First-principles data

Y6Mn7Al16 in No. 139
functional: PBE
volume: 17.7 Å³/atom

YP in No. 225
functional: PBE
volume: 22.8 Å³/atom
experiment: volume 22.69 Å³/atom (diffraction)